DFT results

We ran r2SCAN+SOC on valence-band holes in PtZrGe (space group Pnma, #62) (remark: The undoped crystal's own electrons and holes change the coefficient by 10 μV/K or more up to 10²⁰ per cm³ at 300 K, up to 10²¹ at 600 K and up to 10²¹ at 900 K, and the second set's often at heavier doping and lower temperature too. Those values, of which some even have their sign reversed, hang on the overlap, and on giving electrons and holes the same relaxation time. HSE06 gives these bands no gap) and found that its Seebeck coefficient at 600 K and a carrier concentration of 1e+18 cm⁻³ is -21 μV/K, its Seebeck coefficient at 600 K and a carrier concentration of 1e+19 cm⁻³ is -19 μV/K, its Seebeck coefficient at 600 K and a carrier concentration of 1e+20 cm⁻³ is -1 μV/K and its Seebeck coefficient at 600 K and a carrier concentration of 1e+21 cm⁻³ is 76 μV/K.
When Ag2CdSiTe3S (space group Cm) is calculated with r²SCAN (remark: signs depend on the cell's orientation), the SHG coefficient d$_{32}$ is 85.7 pm/V, the SHG coefficient d$_{11}$ is -76.3 pm/V, the SHG coefficient d$_{31}$ is -52.4 pm/V, the SHG coefficient d$_{13}$ is -48.3 pm/V, the SHG coefficient d$_{33}$ is 8.15 pm/V and the SHG coefficient d$_{12}$ is -4.45 pm/V.
We ran PBEsol+SOC on CuLa$_{2}$Sb$_{4}$ (space group P$\bar{4}$m2, #115) and found that its electron-phonon coupling strength is 0.34, its share of the total EPC constant due to the three lowest-frequency phonon branches is 18 %, its SC transition temperature (Tc) is 0.00 K, its T$_{c}$^aniso is 0.11 K, its renormalized Sommerfeld coefficient γ$_{0}$(1 + λ$_{ep}$) is 9.0 mJ/(K² mol of formula units) and its Fermi-level density of states g(E$_{F}$) summed over spin is 0.41 per eV per atom.
We ran r²SCAN on PtCa$_{3}$O$_{6}$ (space group R$\bar{3}$, #148) and found that its phonon contribution to the Helmholtz free energy (T = 50 K) is 60 meV atom⁻¹, its phonon contribution to the Helmholtz free energy (T = 100 K) is 59 meV atom⁻¹, its phonon contribution to the Helmholtz free energy (T = 200 K) is 50 meV atom⁻¹, its phonon contribution to the Helmholtz free energy (T = 298 K) is 33 meV atom⁻¹, its phonon contribution to the Helmholtz free energy (T = 600 K) is -56 meV atom⁻¹ and its phonon contribution to the Helmholtz free energy (T = 1000 K) is -230 meV atom⁻¹.
We ran r2SCAN+rVV10 on CdAg$_{2}$GeTeSe$_{3}$ (space group Cm, #8) and found that its volume per atom is 27.2 Å³ per atom.
We ran HSE06+SOC on electrons in Ba3Sn2O7 (space group Cmmm) and found that its maximum PF/τ at room temperature is 2.4 ×10¹⁰ W/(m K² s), its maximum PF/τ at 600 K is 6.5 ×10¹⁰ W/(m K² s) and its maximum PF/τ at 900 K is 11 ×10¹⁰ W/(m K² s).
When negative charge carriers (e⁻) in PtCaSi$_{3}$ (space group I4mm, #107) is calculated with r2SCAN+SOC (remark: The undoped crystal's own electrons and holes change the coefficient by 10 μV/K or more up to 10²¹ per cm³ at 300 K, up to 10²¹ at 600 K and up to 10²¹ at 900 K, and the second set's often at heavier doping and lower temperature too. Those values hang on the overlap, and on giving electrons and holes the same relaxation time), the Seebeck coefficient at room temperature and a carrier concentration of 1e+18 cm⁻³ is -1 μV/K, the Seebeck coefficient at room temperature and a carrier concentration of 1e+19 cm⁻³ is -1 μV/K, the Seebeck coefficient at room temperature and a carrier concentration of 1e+20 cm⁻³ is -1 μV/K and the Seebeck coefficient at room temperature and a carrier concentration of 1e+21 cm⁻³ is -1 μV/K.
When ReGd$_{2}$O$_{5}$ (space group P4/n, #85) is calculated with r2SCAN and HSE06, the electronic contribution to the dielectric constant is 4.79, the ε$_{0}$ − ε$_{∞}$ is 15.3, the refractive index n is 2.19, the birefringence Δn is 0.029, the sub-bandgap reflectance is 0.139 and the electronic polarizability is 14.0 Å³ per formula unit.
When gadolinium hafnate (space group Fd$\bar{3}$m, #227) is calculated with r²SCAN, the net spin moment is 0.00 μ_B/atom.
When skutterudite cobalt triphosphide is calculated with HSE06+SOC, the σ/τ (undoped, 300 K) is 0.041 ×10¹⁸ per Ω m s, the σ/τ (undoped, 600 K) is 0.61 ×10¹⁸ per Ω m s and the σ/τ (undoped, 900 K) is 2.0 ×10¹⁸ per Ω m s.
When IrSbS (space group Pca21) is calculated with r²SCAN (remark: signs depend on the cell's orientation), the piezoelectric charge constant (d$_{15}$) is -1.8 pC/N, the piezoelectric charge constant (d$_{24}$) is -0.4 pC/N, the piezoelectric charge constant (d$_{31}$) is -0.3 pC/N, the piezoelectric charge constant (d$_{32}$) is 0.0 pC/N and the piezoelectric charge constant (d$_{33}$) is 0.7 pC/N.
When Ga$_{2}$CaTe$_{4}$ (space group Cccm, #66) (temperature: 600 K) is calculated with r2SCAN+rVV10, the median group velocity of heat-carrying phonons along the direction of lowest thermal conductivity is 1.3 km s⁻¹ and the τ$_{median}$ of heat carriers along the axis of smallest κ is 5.3 ps.
We ran r2SCAN+rVV10 on Bi$_{2}$O$_{6}$C$_{4}$ (space group C2/m, #12) and found that its frequency of the highest phonon mode is 1818 1/cm, its average phonon wavenumber is 540 1/cm, its Debye temperature from the mean phonon frequency is 1035 K, its largest phonon band gap is 367 1/cm, its zero-point energy is 100.4 meV atom⁻¹ and its constant-volume specific heat (Cv, 298 K) is 0.341 J g⁻¹ K⁻¹.
When BaBS3 (space group P1) is calculated with r²SCAN, the refractive index with the optical electric field at polar angle 76° from the z-axis and azimuthal angle 20° from the x-axis is 1.915, the refractive index with the optical electric field at polar angle 23° from the z-axis and azimuthal angle −105° from the x-axis is 2.124 and the refractive index with the optical electric field at polar angle 72° from the z-axis and azimuthal angle 114° from the x-axis is 2.264.
We ran r²SCAN on YCN$_{2}$F (space group P2$_{1}$/m, #11) and found that its averaged Y self-IFC is 206 N/m, its averaged C self-IFC is 904 N/m, its averaged N self-IFC is 519 N/m and its averaged F self-IFC is 108 N/m.
We ran r²SCAN on Pr$_{4}$NS$_{3}$Cl$_{3}$ (space group P6$_{3}$mc, #186) (remark: without LO-TO splitting) and found that its highest Γ-point phonon frequency is 510 1/cm.
We ran r2SCAN+rVV10 on ordered Ba$_{0.25}$Sr$_{0.25}$Ca$_{0.5}$Te (space group P2/m, #10) (temperature: 600 K) and found that its a-axis lattice thermal conductivity of a single 100 nm grain is 1.7 W/m-K, its phonon thermal conductivity in the b direction inside one 100 nm grain is 1.7 W/m-K and its intragrain lattice thermal conductivity along c for a grain size of 100 nm is 1.7 W/m-K.
We ran r²SCAN on Ba2MgTeO6 (space group Fm-3m) and found that its ν of the strongest IR band is 276 1/cm, its intensity of the strongest infrared line is 2412 km/mol, its total IR intensity is 6725 km/mol and its highest polar longitudinal optical phonon frequency is 701 1/cm.
When lanthanum tantalate (space group P2/c, #13) is calculated with HSE06, the electronic contribution to the dielectric constant is 4.09, the refractive index n is 2.02, the birefringence Δn is 0.109, the sub-bandgap reflectance is 0.114 and the electronic polarizability is 10.0 Å³ per formula unit. Measurements on LaTaO4 (monoclinic P21/c) find an electronic permittivity of 4.63 (ceramic, 300 K, infrared reflectivity fit).
When Ba$_{5}$O$_{13}$P$_{3}$ (space group P6$_{3}$/m, #176) is calculated with r²SCAN, the root-mean-square displacement of barium along the c axis at 298 K is 0.093 angstrom, the rms displacement of Ba perpendicular to c at 298 K is 0.101 angstrom, the root-mean-square displacement of phosphorus along the c axis at 298 K is 0.081 angstrom, the rms displacement of P perpendicular to c at 298 K is 0.084 angstrom, the root-mean-square displacement of oxygen along the c axis at 298 K is 0.165 angstrom and the rms displacement of O perpendicular to c at 298 K is 0.125 angstrom.
When negative charge carriers (e⁻) in itsiite (CaBa$_{2}$Si$_{4}$B$_{2}$O$_{14}$) is calculated with HSE06+SOC, the maximum PF/τ at room temperature is 3.0 ×10¹⁰ W/(m K² s), the maximum PF/τ at 600 K is 8.2 ×10¹⁰ W/(m K² s) and the maximum PF/τ at 900 K is 14 ×10¹⁰ W/(m K² s).
When Al$_{2}$TeSCl$_{2}$ (space group Cm, #8) is calculated with r2SCAN+rVV10, the volume per atom is 27.8 Å³ per atom.
We ran r2SCAN+rVV10 on Mg$_{2}$Ba$_{2}$P$_{3}$ (space group C2/m, #12) and found that its Ba root mean square displacement (1D RMSD) at 0 K is 0.039 angstrom, its Mg root mean square displacement (1D RMSD) at 0 K is 0.058 angstrom and its P root mean square displacement (1D RMSD) at 0 K is 0.053 angstrom.
We ran r2SCAN+rVV10 on ThBaCs$_{2}$S$_{4}$ (space group P2/m, #10) and found that its Cs root mean square displacement (1D RMSD) at 298 K is 0.151 angstrom, its Ba root mean square displacement (1D RMSD) at 298 K is 0.105 angstrom, its Th root mean square displacement (1D RMSD) at 298 K is 0.087 angstrom and its S root mean square displacement (1D RMSD) at 298 K is 0.106 angstrom.